DFT (PBE) gives ScGa2AlN4 (P-42m) (at 8 GPa) a calculated smallest direct gap of 3.208 eV.

MACE-MPA-0 (machine-learned potential) predicts that NaYC2O6 (C2) (+0.8% uniaxial strain along [100]) has an energy relative to the unstrained cell of 0.177 meV/atom and a uniaxial stress, positive in tension of 0.579 GPa.

WC predicts that GdYN2 (P4/mmm) has a calculated band gap of 0.00 eV.

DFT-LDA predicts that BaSnO2 (P4mm) has a mean electron mass of 0.33 m_e.

DFT (PBE) gives rutile SnO2 ((001)-plane biaxial strain: +1%) a lowest optical phonon at the zone centre (negative if imaginary) of 117.1 cm⁻¹.

DFT-LDA gives wurtzite CdS (P63mc) (remark: without LO-TO splitting) a top optical phonon of 307 cm-1. As measured, CdS (F-43m) has a highest zone-centre phonon of 246 cm⁻¹ (film, 4.1 nm, 100 K, in situ resonant Raman).

vdW-DF-cx predicts that rocksalt VC (Fm-3m) has a volume of 8.8 Å³/atom. As measured, it has a volume of 9.14 Å³/atom (diffraction).

MACE-MPA-0 (machine-learned potential) gives KScSn2O6 (Amm2) an energy of formation of -2.09 eV/atom.

DFT (PBE) predicts that LuPtNiSi2 (I4mm) has a density of states within about 0.2 eV of the Fermi level of 0.415 states/eV per atom.

rVV10 predicts that In8WSSe6 (P3m1) has a density of states within about 0.4 eV of the Fermi level of 0.323 states/eV per atom.

PET-OMAD-S (machine-learned potential) predicts that Zr3Mo3Si2 (R32) ((0001)-plane biaxial strain: +2%) has a volume of 16.9 Å³/atom.

PET-MAD-S 1.6+D3(BJ) (machine-learned potential) gives Sn3MgO4 (Amm2) (+1.6% biaxial strain in the (001) plane) an energy relative to the unstrained cell of 5.018 meV/atom and a mean in-plane stress, positive in tension of 2.796 GPa.

HSE06 hybrid DFT predicts that MoSeTe (P-6m2) ((0001)-plane biaxial strain: +1.5%) has a calculated band gap of 0.72 eV.

DFT (PBE) gives Mg2Cu5 (I4/mmm) (+3% biaxial strain in the (001) plane) a lattice constant a of 3.160 Å, a lattice constant c of 20.09 Å, a density of 6.067 g/cm³, a mean distance to the nearest neighbour of 2.621 Å, a shortest distance from Mg to its first shell of neighbours of 2.723 Å and a longest distance from Mg to its first shell of neighbours of 3.160 Å.

revPBE predicts that rock-salt TiN (Fm-3m) has a density of states within about 0.2 eV of the Fermi level of 0.436 states/eV per atom, a mean Fermi velocity of 6.871 10⁵ m/s, a shear modulus (Hill average) of 182.4 GPa, a Young's modulus (Hill average) of 445.8 GPa, an elastic constant C11 of 555.0 GPa and an elastic constant C12 of 123.0 GPa. In experiments on it, the shear modulus is 192 GPa (cubic), the Young's modulus is 440 GPa, the C11 is 625 GPa (cubic) and the C12 is 165 GPa (cubic).

MACE-MPA-0 (machine-learned potential) predicts that NaInZr2O6 (P4/mmm) has a volume of 14.4 Å³/atom.

HSE06@PBE gives GaAl2Sb3 (Imm2) a calculated band gap of 1.34 eV.

DFT (PBEsol) predicts that Rb4HCl3 (Imma) has a volume of 33.3 Å³/atom.

PW91 predicts that MoMn (Cmmm) (-0.5% uniaxial strain along [100]) has a net moment of 0.65 μB/atom.

PET-OMat-S (machine-learned potential) gives Ga5N2As3 (C2) ((100)-plane biaxial strain: -3%) a volume of 17.3 Å³/atom.

SevenNet-0 (machine-learned potential) gives ordered Ge0.5Si0.5O2 (P3) (P3-ordered, unlike-pair fraction 62%) an energy relative to the P321 order of 4.443 meV/atom.

PET-OMAD-S (machine-learned potential) predicts that Cd6P3As (R-3m) has a volume of 23.7 Å³/atom.

rev-vdW-DF2 gives WBiI (P-6m2) (at 1 GPa) a change in volume of -2.091 %.

HSE06 hybrid DFT gives a nanosheet of PbSnO2 (uniaxial strain of -0.75% parallel to the shortest primitive vector) (remark: doubtful) an electron affinity of 3.01 eV.

r2SCAN+rVV10 gives Ge2V2Te5 (P3m1) (remark: doubtful: it includes the strain energy of another functional's geometry) an energy relative to the P-3m1 order with 29% unlike pairs of -33.33 meV/atom.

B3LYP gives Ruddlesden-Popper Sr2TiO4 (I4/mmm) a calculated smallest direct gap of 3.965 eV.

DFT (PBE) gives InGaO3 (R-3) (under uniaxial strain of +1% in the [1-100] direction) a calculated band gap of 1.66 eV. In experiments on unstrained InGaO3 (β-Ga2O3 type, C2/m), the band gap is 3.3 eV (approximate).

r2SCAN meta-GGA gives L12 LaPd3 (Pm-3m) (-3% biaxial strain in the (001) plane) a volume of 18.0 Å³/atom. Measurements on unstrained LaPd3 (Pm-3m) find a volume of 18.89 Å³/atom (diffraction).

DFT (PBE) gives La2RuAlO6 (P4/mmm) (remark: doubtful) a largest spin moment on one atom of 0.000 μB.

HSE06@PBE predicts that GaAl3O6 (R3) (+2.4% biaxial strain in the (0001) plane) has a calculated band gap of 5.68 eV. Experiment gives GaAl3O6 (alloy, R-3c) a band gap of 7.88 eV (film, XPS energy-loss onset).

PET-MAD-S 1.6 (machine-learned potential) predicts that TiNbAlC (P63mc) has a volume of 14.1 Å³/atom.

DFT-LDA gives Sc2Ga2SbN5 (I-4m2) (lattice parameters set to Sc2Ga2AlN5 values) a density of states at the Fermi level of 0.426 states/eV per atom.